Computed values

Th3Au (P4/mmm)
functional: r2SCAN meta-GGA
volume: 29.3 Å3/atom

tetragonal PaLaO4 (I4_1/amd)
functional: r2SCAN meta-GGA
volume: 14.0 Å3/atom

tetragonal HgTl2O2 (I4/mmm)
functional: r2SCAN+rVV10
volume: 21.0 Å3/atom

ThNF (F-43m)
functional: r2SCAN meta-GGA
volume: 15.3 Å3/atom

La6Sc3Ni6H (R-3), no spin
functional: r2SCAN meta-GGA
volume: 21.7 Å3/atom

CsCl-type AgY
functional: r2SCAN meta-GGA
volume: 23.8 Å3/atom
expt.: volume = 23.70 Å³/atom (diffraction)

ThOsSi (Pnma)
functional: r2SCAN meta-GGA
volume: 19.2 Å3/atom

tetragonal Pt5NbSi (P4/mmm)
functional: DFT (PBEsol)
volume: 15.3 Å3/atom